Compound & Space group & System & lab value & Functional & Remark & Result \\
\hline
Ca6Se3O2 & C2/m, No. 12 & - & - & vdW-DF2 & without LO-TO splitting & highest optical phonon frequency at Γ 302 cm^-1 \\
W4Ti5 & P-3m1, No. 164 & - & - & DFT (PBEsol) & - & N(E) within ~0.2 eV of EF 1.388 states/eV per atom; isotropic shear modulus μ (Hill approximation) 44.52 GPa; polycrystalline Young's modulus (Hill) 123.3 GPa; single-crystal elastic constant C11 238.0 GPa; single-crystal elastic constant C12 120.0 GPa; single-crystal elastic constant C13 164.6 GPa \\
PbSn2Pd6Ca3 & C2/m, No. 12 & - & - & MACE-MPA-0 (machine-learned potential) & - & transverse acoustic velocity vT in polycrystalline form 1.740 km/s; Debye temperature from elastic wave velocities 206.5 K \\
TiNb3C2P2 & P3m1 & - & - & DFT (PBEsol) & - & bulk resistivity at room temperature 15.1 uOhm cm \\
Ni5Sc & Cmmm, No. 65 & - & Ni5Sc (P6/mmm): volume = 12.34 Å³/atom (diffraction) & MACE-MPA-0 (machine-learned potential) & - & V/N 12.2 Å³ per atom \\
AlIn2GaTe2SeS & Cm & - & - & optB86b-vdW & - & conduction-band effective mass 0.35 m₀ \\
Bi3AsSe3Te3 & R3m, No. 160 & on the lattice of Bi3SbSe3Te3 & - & rVV10 & without LO-TO splitting & highest optical phonon frequency at Γ 168 cm^-1 \\
PtMoW2 & P4/mmm, No. 123 & - & - & PET-OMAD-S (machine-learned potential) & - & V/N 15.3 Å³ per atom \\